First-principles data

formula, space group, case, observed, method, remark, average volume per atom [Å³/atom]
Cu2BaSb2, #129, -, -, GGA-PBEsol, -, 22.7
ordered Ba0.5Sr0.5Cd, #160, -, -, HSE, -, 43.4
Ir6CrZr, #123, -, -, GGA-PBEsol, -, 14.4
IrRu2O6, #164, -0.8% biaxial strain parallel to (0001), -, GGA-PBEsol, -, 9.3
Be4HgS5, #82, -, -, r²SCAN, -, 16.3
AlAg7, #225, -, -, PET-OMAD-S (machine-learned potential), -, 16.4
Bi8PtZnRh2, #139, -, -, HSE03, -, 25.9
SnSrO3, #186, under an applied pressure of 15 GPa, SnSrO3 (Pnma) at ambient pressure: volume = 13.07 Å³/atom (diffraction), HSEsol, -, 13.0
Sn3TiS6Se2, #166, -, -, r²SCAN, -, 23.8
ScZrP2, Fd-3m, -, -, r²SCAN, -, 18.6
ordered Al0.75Ga0.25O, #5, -1% biaxial strain parallel to (001), -, PET-OMat-S (machine-learned potential), -, 13.0
Ni4Mn2SiGe, #123, -, -, SevenNet-0 (machine-learned potential), -, 11.7
Al5Ni3Pt2, #12, +1.5% biaxial strain parallel to (001), -, r²SCAN, -, 13.1
tetragonal InAgSe2, -, uniaxially strained by +1.6% along [001], unstrained InAgSe2 (I-42d): volume = 27.00 Å³/atom (diffraction), HSE, -, 28.3
CuNiAsO, #129, -, -, PET-OMAD-S (machine-learned potential), -, 15.2
PtPdMo, #65, -, -, GGA-PBEsol, -, 14.8
C8H14O4, #1, under an applied pressure of 1 GPa, "C8H14O4 (P1) at ambient pressure: volume = 8.53 Å³/atom (296 K, diffraction)", rVV10, -, 7.6
FeRh5, #123, -, -, GGA-PBEsol, not the ground state, 13.1
Na2CN2, C2/m, +2% biaxial strain in the (001) plane, -, GGA-PBEsol, -, 13.1
Au4YLa3Si4, #12, -, -, PET-OMat-S (machine-learned potential), -, 22.8
RuIr, Pmma, -, -, GGA-PBEsol, -, 13.7
Bi2Hg, #164, -, -, GGA-PBEsol, -, 31.0
C4HClN2S2, #14, under an applied pressure of 1.5 GPa, "C4HClN2S2 (P21/c) at ambient pressure: volume = 16.40 Å³/atom (100 K, diffraction)", rVV10, -, 14.6
Mo2WTaSe8, #44, -, -, GFN1-xTB (tight binding), -, 19.1